crystal, symmetry, system, theory, remark, result, expt.
ordered Ti0.5Hf0.5Se2, "P-3m1, trigonal", "substitutional As impurity at the Se site (next to 3 Ti), 25% As doping", rev-vdW-DF2, -, density of states within about 0.4 eV of the Fermi energy 0.411 states/eV per atom, -
AlIn2GaN4, "Pm, monoclinic", -, LDA, -, cell volume per atom 12.9 Å³ per atom, -
NbSe2, -, "neutral Se vacancy in a sheet, 36-atom cell", GFN1-xTB (tight binding), -, calculated occupied-unoccupied gap 0.000 eV, -
PdSeS, P21/c, -, GGA-PBEsol, without LO-TO splitting, highest phonon wavenumber at q = 0 (without LO–TO splitting) 449 cm⁻¹, -
thortveitite-type indium germanate, -, "substitutional Ga impurity at the Ge site, 1 in every 6 substituted", GGA-PBE, doubtful: it includes the strain energy of another functional's geometry, substitution energy E_sub 1.58 eV, -
YSc3Al2N6, "P3m1, trigonal", "neutral vacancy on the N sublattice (site 5 of 6), supercell size: 48 atoms, reference: pure elements", MACE-MPA-0 (machine-learned potential), -, E_f 3.54 eV, -
CdV2O6, C2/m, "(010) surface, 3.6 Å film", GGA-PBEsol, -, calculated energy band gap 2.50 eV, -
VWN2, Imm2, -, MACE-MPA-0 (machine-learned potential), -, shear modulus (VRH average) 143.6 GPa; Young's modulus (Voigt–Reuss–Hill average) 376.8 GPa, -
NiAg3, Pm-3m, "(111) surface, 6.8 Å film", GGA-PBEsol, -, workfunction 4.83 eV, -
magnesium acetylide, "I4/mmm, tetragonal", -, r²SCAN, -, calculated smallest valence-to-conduction band gap at the same k-point 3.831 eV, -
HfCoNiSi2, "C2/m, monoclinic", "substitutional Al impurity at the Si site (next to 3 Co, 1 Ni and 1 Si), 1 in every 12 substituted", GGA-PBEsol, -, substitution energy E_sub 1.24 eV, -
hexagonal close-packed rhodium, -, "(10-11) surface plane, 12.3 Å slab", optB88-vdW, -, calculated energy band gap 0.00 eV, "bulk Rh (Fm-3m): band gap 0 eV (a metal, no gap)"